Within DFT (PBE), La2MgMoO6 (space group R-3) is found to have a ρ of 6.413 g/cc, an average distance from each atom to its closest neighbor of 2.108 Å, a cell length a of 5.715 Å, a cell length c of 13.57 Å and an average Mo-site bond length (6 nearest neighbors) of 2.029 Å. ordered Hg0.25Zn0.75S (space group P3m1) was studied in DFT (PBE), where its conduction-band effective mass equals 0.12 m_0. Within DFT (PBE), CuPb4S4Se4 (space group R3m) (-1.2% equibiaxial strain in (0001)) is found to have an ε_⊥ (normal to the (0001) plane) of 0.951 %. Cd7Si (space group P4/mmm) was studied in MACE-MPA-0 (machine-learned potential) (remark: without LO-TO splitting), where its top zone-centre optical mode equals 119 1/cm. Within DFT (PBEsol), CoFeK2Se4 (space group C2) (-1.2% equibiaxial strain in (001)) is found to have a near-Fermi-level density of states (DOS, window half-width ≈ 0.2 eV) of 0.482 states/eV per atom, a near-E_F spin polarization of 86.20 % and a largest local magnetic moment (spin contribution) of 2.700 Bohr magnetons. cubic perovskite BaRuO3 (space group Pm-3m) (on the lattice of BaFeO3) was studied in RPBE (remark: doubtful), where its near-Fermi-level density of states (DOS, window half-width ≈ 0.2 eV) equals 0.505 states/eV per atom and its largest local magnetic moment (spin contribution) equals 1.219 Bohr magnetons. Within PET-OMat-S (machine-learned potential), manganese gallium selenide (MnGa2Se4) (space group I-42m) (remark: not the ground state) is found to have a formation enthalpy of -0.56 eV atom⁻¹. As measured, BN (hexagonal (h-BN), P63/mmc) has a smallest direct gap of 6.45 eV (film, doped, 300 K, photocurrent excitation spectroscopy). Within non-SCC DFTB+LJ (tight binding), h-boron nitride ((0001) biaxial strain, ε_∥ = +1%, ε_⊥ = 0) is found to have a calculated direct gap E_g,dir of 3.371 eV. Ge2NiPdSi4 (space group Pm) (fixed Pt2PdNiSi4 cell) was studied in DFT (PBE), where its near-Fermi-level density of states (DOS, window half-width ≈ 0.2 eV) equals 0.436 states/eV per atom. Within DFT (PBEsol), MgZn3S4 (space group P3m1) (+2% biaxial strain in the (0001) plane) is found to have a cell volume per atom of 20.6 Å³ per atom. In3NPAs (space group Imm2) (+4.5% shear strain between [010] and [001]) was studied in DFT (PBEsol), where its strain energy per atom equals 5.454 meV atom⁻¹ and its shear component of the stress tensor equals 1.728 GPa. ordered Ge0.5Si0.5SSe (space group P1) (P1 ordering, 58% unlike pairs) was studied in r2SCAN meta-GGA, where its ρ equals 3.530 g/cc, its average distance from each atom to its closest neighbor equals 2.200 Å, its cell length a equals 6.061 Å, its lattice parameter b equals 6.152 Å and its cell length c equals 8.193 Å.